α-WSi2 by DFT-r2SCAN => volume per atom 13 Å³ per atom; vs experiment: volume 13.48 Å³/atom (diffraction)
TaNb2C3 [Immm], +1% biaxial strain parallel to (001) by DFT-r2SCAN => volume per atom 11 Å³ per atom
SnPtSe4 [C2/m], +1.2% biaxial strain parallel to (100) by PBE+D3(BJ) => calculated electronic band gap 0.0 eV
CoNiCuAl3 [Cmcm], at 6 GPa by EAM (force field) => volume per atom 13 Å³ per atom
CaMnC2O6 [R-3], constrained to the CaMgC2O6 lattice by mBJ => conduction-band effective mass 2.01 m₀
B2 AuZn by rSCAN => bulk modulus B 135 GPa; vs experiment: bulk modulus 122 GPa (neutron scattering in a pressure cell)
SbSeI [Pnma], +1.2% biaxial strain parallel to (100) by PET-OMAD-S+D3(BJ) (machine-learned potential) => E_strained − E_unstrained 1.221 meV atom⁻¹, avg. in-plane stress (+ = tension) 0.515 GPa
HgCl [Pm-3m] by r2SCAN+rVV10 => density of electronic states g(E) within roughly 0.2 eV on either side of the Fermi level 0.880 states/eV per atom, average Fermi velocity 3.948 10⁵ m/s, ΔE relative to I4/mmm 452.6 meV atom⁻¹
In2PAs [Pmn21] by PBE0 => calculated electronic band gap 1.6 eV
Mg2CdZnO4 [P4/mmm] by r2SCAN+rVV10 => formation energy -2.1 eV/atom
ZrSnS2Se2, 2D sheet, ε_biax = +1.5% in plane by SCAN (remark: doubtful) => electron affinity (EA) 6.2 eV
cubic AlSb, -1.5% biaxial strain parallel to (001) by SevenNet-l3i5+D3(BJ) (machine-learned potential) => volume per atom 29 Å³ per atom; vs experiment: unstrained AlSb (F-43m): volume 28.86 Å³/atom (diffraction)
SnGeSi2O8 [Cmm2] by LAK => conduction-band effective mass 0.33 m₀
GaNi2Al [Fm-3m] by DFT-r2SCAN => formation energy -0.5 eV/atom
CrO [P42/mmc], +0.8% biaxial strain parallel to (001) by DFT-r2SCAN => volume per atom 12 Å³ per atom
SI2 [P42/mnm], constrained to the SeI2 lattice by rSCAN => conduction-band effective mass 0.37 m₀
SiO2 [Fd-3m] by DFT-HSE06 => calculated electronic band gap 7.1 eV; vs experiment: SiO2 (amorphous, fused silica): band gap 9.0 eV (298 K)
Ag5CuSn2 [Pmm2], -3% biaxial strain parallel to (010) by PET-OMat-S (machine-learned potential) => E_strained − E_unstrained 7.226 meV atom⁻¹, avg. in-plane stress (+ = tension) -2.054 GPa
hexagonal BN, (0001)-plane biaxial strain: +3%, cell clamped out of plane by HSE06@PBE => calculated minimum vertical band gap 4.567 eV; vs experiment: BN (hexagonal layered, P63/mmc): smallest direct gap 6.36 eV (film, 300 K, photocurrent excitation spectroscopy)
CuAuO2 [P-3m1] by DFT-PBEsol => density of electronic states g(E) within roughly 0.2 eV on either side of the Fermi level 0.914 states/eV per atom, average Fermi velocity 2.193 10⁵ m/s
ferroelectric LiNbO3, external pressure of 3 GPa by DFT-PBEsol => calculated minimum vertical band gap 3.583 eV; vs experiment: LiNbO3 (R3c) at ambient pressure: smallest direct gap 3.9 eV (single crystal, 298 K, direct transition)
Sc3AlN4 [Cmmm], ε_[001] = +1%, uniaxial by DFT-PBEsol => softest optical mode frequency at q = 0 (negative if unstable) 179.3 1/cm
gamma-InSe [R3m], +1% uniaxial strain along [0001] by PBE+D3(BJ) => average lateral strain -0.147 %
Ca2BiTaO6 [P21/c] by SevenNet-l3i5 (machine-learned potential) => bulk modulus B 106 GPa